Calculated properties

monoclinic Ga2Ag2SSe3 (C2) by r²SCAN+D3(BJ) -> volume 23.4 Å³ per atom
Zr10AlSnSb4 (I422) by PET-MAD-S 1.6 (machine-learned potential) -> K_0 104 GPa
rhombohedral Y4SeS2 (R-3m), (10-11) surface, 10.0 Å thick film by BEEF-vdW (remark: doubtful: it includes the strain energy of another functional's geometry) -> γ_surf 1.06 J/m²
Li8TeSe3O16 (P2) by PBEsol (remark: doubtful) -> hole effective mass (harmonic mean over directions) 3.215 m₀
tetragonal Cr2Ta (I41/amd) by r2SCAN -> lattice constant a 4.865 Å, lattice parameter c 6.891 Å, mass density 11.61 g cm⁻³, nearest-neighbor distance averaged over all atoms 2.572 Å, mean separation ⟨d⟩ between tantalum and its 16 closest neighbors 2.886 Å; vs observed: Cr2Ta (C14, P63/mmc): density 11.2 g/cm³
monoclinic CaSr2I6 (C2/m), free-standing 2D crystal, 1L by r²SCAN+D3(BJ) -> ionization energy 7.15 eV
monoclinic Sb2AsS2 (C2/m), point defect Al_Sb (3-fold site), site fraction 1/12 by HSE06+D3(BJ) (remark: doubtful: it includes the strain energy of another functional's geometry) -> energy of substitution -0.27 eV
Ag2Au6Sn (Immm) by PBEsol -> theoretical E_g 0.00 eV
orthorhombic HfCu2Rb2Te4 (C222), point defect Sb_Te, site fraction 1/16 by ωB97X (remark: doubtful) -> theoretical largest eigenvalue gap in the neighborhood of the Fermi level 5.045 eV
tetragonal Ni4Sc8ZnLi3 (I4/mmm) by r2SCAN -> mass density 3.922 g cm⁻³, nearest-neighbor distance averaged over all atoms 2.793 Å, lattice constant a 6.404 Å, lattice parameter c 14.05 Å, mean separation ⟨d⟩ between lithium and its 12 closest neighbors 3.085 Å, mean separation ⟨d⟩ between zinc and its 12 closest neighbors 3.065 Å
hexagonal Nb4GeC2Sb (P-6m2), point defect Ga_Ge, site fraction 1/4 by LDA+SOC -> density of electronic states g(E) within roughly 0.4 eV on either side of the Fermi level 0.471 states/eV per atom
K4W2OCl10 (I4/mmm), neutral Cl vacancy (3-fold site), 34-atom cell by r2SCAN -> mean outward NN displacement Δr around the defect 0.078 Å, maximum change in position of a host atom 3.035 Å
TiCoSi (P-62m) by r²SCAN+rVV10 -> density of electronic states g(E) within roughly 0.4 eV on either side of the Fermi level 0.623 states/eV per atom
Y4SiSe3 (I4/mmm), (100) surface, 8.6 Å film by SG4 (remark: doubtful) -> density of electronic states g(E) within roughly 0.2 eV on either side of the Fermi level 0.328 states/eV per atom
tetragonal Al2AuPtCa (P4/nmm), (100) surface, 4.3 Å thick film by HISS+SOC (remark: doubtful: it includes the strain energy of another functional's geometry) -> γ_surf 1.05 J/m²
Cs2PtH4 (P42/mnm), neutral Cs vacancy, 28-atom cell by PBEsol -> total magnetization of the cell 0.999 μ_B, maximum atom-resolved spin moment 0.187 μ_B
tetragonal Ga2AuAgSe4 (I-4), point defect Sn_Ga (site 2 of 2), doped with 12.5% tin by HSE06 -> theoretical largest eigenvalue gap in the neighborhood of the Fermi level 0.342 eV, theoretical E_gap (HOMO-LUMO) 0.000 eV
Sc7Te (Cmcm), Br substituting for Te, 1 in 4 by GAM -> density of electronic states g(E) within roughly 0.4 eV on either side of the Fermi level 1.293 states/eV per atom
In2ZrSe3 (P21/m), As substituting for Se (3-fold site), 1 in 12 by r²SCAN+rVV10+SOC -> energy of substitution 1.24 eV
SrRuFeGe2 (I-4m2), neutral Ru vacancy, 25-atom cell, from the pure elements by MACE-MPA-0 (machine-learned potential) -> formation enthalpy 0.65 eV
4H-SnS2 (P63mc), Lu substituting for Sn, 1 in 8 by r²SCAN+D3(BJ) -> lattice constant a 3.700 Å, lattice parameter c 11.52 Å, avg. dopant–NN distance (6 neighbors) 2.640 Å, relative change in volume per atom -1.222 %
wurtzite GaP (P63mc), point defect Se_Ga, doped with 6.25% selenium by HSE06 (remark: doubtful) -> theoretical largest eigenvalue gap in the neighborhood of the Fermi level 0.578 eV; vs observed: GaP (P63mc): band gap 2.19 eV (nanostructure, film, 10 K, photoluminescence excitation)
monoclinic GaInAsSb (Cm), (010) surface, 4.3 Å thick film by sX-LDA -> ionization energy 5.50 eV
orthorhombic GaPd8Ge2 (Immm), (001) surface, 17.4 Å thick film by PBEsol -> γ_surf 1.59 J/m²
trigonal Zn2MgP2 (P-3m1), (11-20) surface, 5.9 Å thick film by TASK -> ionization energy 4.98 eV
Pb7S2Se2Te3 (P-1) by HSE06 -> formation energy from the elements -0.52 eV atom⁻¹
Zn2Cd3MgS6, (10-10) thin film, ~12 Å thick ({11-20} of the parent hexagonal lattice), outermost S replaced by Te by PBEsol -> ionization energy 5.92 eV
monoclinic GaCuPt4 (C2/m), (100) surface, 22.0 Å thick film by optPBE-vdW -> density of electronic states g(E) within roughly 0.2 eV on either side of the Fermi level 0.610 states/eV per atom
tetragonal InCu4Au4 (I4/m), (100) surface, 4.0 Å thick film by PBEsol (remark: doubtful) -> density of electronic states g(E) within roughly 0.2 eV on either side of the Fermi level 0.351 states/eV per atom
tetragonal PH4Br (P4/nmm), free-standing 2D crystal, 3 layers thick by rev-vdW-DF2 -> theoretical direct band gap 3.323 eV
cubic AlSb, point defect Mo_Al, site fraction 1/16 by HSE06 -> total magnetization of the cell 1 μ_B, maximum atom-resolved spin moment 0.971 μ_B
orthorhombic InCuS2 (Pnma), (110) surface, 9.2 Å thick film by PBEsol -> electron affinity (EA) 4.84 eV; vs observed: InCuS2 (chalcopyrite, I-42d): electron affinity 4.04 eV